Computed values

At the DFT (PBEsol) level, zinc-blende GaBi in F-43m shows an average volume per atom of 31.7 Å³/atom.

According to rev-vdW-DF2, WMo3Te2S6 in Pm has an average volume per atom of 19.9 Å³/atom.

According to DFT (PBE), Be4Se3S in #215 has an average volume per atom of 16.7 Å³/atom.

At the DFT (PBEsol) level, KFeCl3 in #62 shows an average volume per atom of 22.3 Å³/atom. As measured, it has a volume of 23.71 Å³/atom (diffraction).

According to SevenNet-0 (machine-learned potential), SnSi2 in I41/amd has an average volume per atom of 24.8 Å³/atom.

At the DFT (PBE) level, TiGeSi in #15 shows an average volume per atom of 15.2 Å³/atom.

At the PET-MAD-S 1.6+D3(BJ) (machine-learned potential) level, zinc-blende AlAs in F-43m shows an average volume per atom of 22.6 Å³/atom. When it is measured, the volume is 22.67 Å³/atom (diffraction).

At the SevenNet-l3i5 (machine-learned potential) level, In3PSbAs in Pmm2 shows an average volume per atom of 30.7 Å³/atom.

According to DFT (PBEsol), CdPbO2 in P21/m has an average volume per atom of 18.7 Å³/atom.

At the r2SCAN+D3(BJ) level, BiSbTe3 in #160 shows an average volume per atom of 33.8 Å³/atom.

According to SevenNet-0 (machine-learned potential), brookite TiO2 in #61 has an average volume per atom of 11.1 Å³/atom. As measured, it has a volume of 10.72 Å³/atom (diffraction).

At the PET-OMat-S (machine-learned potential) level, GeO2 in #141 shows an average volume per atom of 10.8 Å³/atom. In the lab, GeO2 (P42/mnm) shows a volume of 9.20 Å³/atom (diffraction).

At the DFT (r2SCAN) level, antiperovskite Sc3AlC in Pm-3m shows an average volume per atom of 18.3 Å³/atom.

At the DFT (PBEsol) level, TaP in I41md shows an average volume per atom of 15.4 Å³/atom.

According to DFT (r2SCAN), double perovskite Cs2AgInBr6 has an average volume per atom of 33.9 Å³/atom.

According to DFT (PBEsol), CsRbLa2Si8 in #5 has an average volume per atom of 23.5 Å³/atom.

According to PET-OMAD-S+D3(BJ) (machine-learned potential), In3AlGa2P3As3 in #157 has an average volume per atom of 23.3 Å³/atom.

According to optB88-vdW, Cs3NbAl2C3 in P-62m has an average volume per atom of 22.9 Å³/atom.

According to DFT (PBEsol), InGa3N2As2 in #42 has an average volume per atom of 17.5 Å³/atom.

According to PBE+D3(BJ), 3R-MoSSe in R3m has an average volume per atom of 18.3 Å³/atom.

According to PET-MAD-S 1.6 (machine-learned potential), Nb2SC MAX phase has an average volume per atom of 14.0 Å³/atom.

According to PET-OMAD-S+D3(BJ) (machine-learned potential), Ga2SSe in #187 has an average volume per atom of 21.5 Å³/atom.

According to DFT (PBEsol), defect chalcopyrite ZnGa2Te4 in #82 has an average volume per atom of 29.6 Å³/atom.

According to MACE-MPA-0+D3(BJ) (machine-learned potential), Sb2OS2 in #129 has an average volume per atom of 19.7 Å³/atom. When Sb2OS2 (P-1) is measured, the volume is 22.01 Å³/atom (diffraction).

According to DFT (r2SCAN), BaSrHfTiO6 in P4/nmm has an average volume per atom of 13.4 Å³/atom.

According to DFT (PBEsol), rocksalt ScN in #225 has an average volume per atom of 11.1 Å³/atom. Measurements on it find a volume of 10.94 Å³/atom (diffraction).

At the DFT (PBEsol) level, Ta3WC4 in #221 shows an average volume per atom of 10.8 Å³/atom.

According to PET-OMAD-S (machine-learned potential), marcasite-type RuTe2 has an average volume per atom of 22.7 Å³/atom. As measured, RuTe2 (Pnnm) has a volume of 22.66 Å³/atom (diffraction).

According to PBE+U, scheelite-type YVO4 in I41/a has an average volume per atom of 12.2 Å³/atom. Measurements on YVO4 (I41/amd) find a volume of 13.28 Å³/atom (diffraction).

At the MACE-MPA-0 (machine-learned potential) level, MgSn in Pmmn shows an average volume per atom of 24.5 Å³/atom.

At the DFT (PBEsol) level, SnSiC2 in #115 shows an average volume per atom of 12.9 Å³/atom.

At the DFT (PBE) level, zircon-type ZrSiO4 shows an average volume per atom of 11.2 Å³/atom. As measured, it has a volume of 10.93 Å³/atom (diffraction).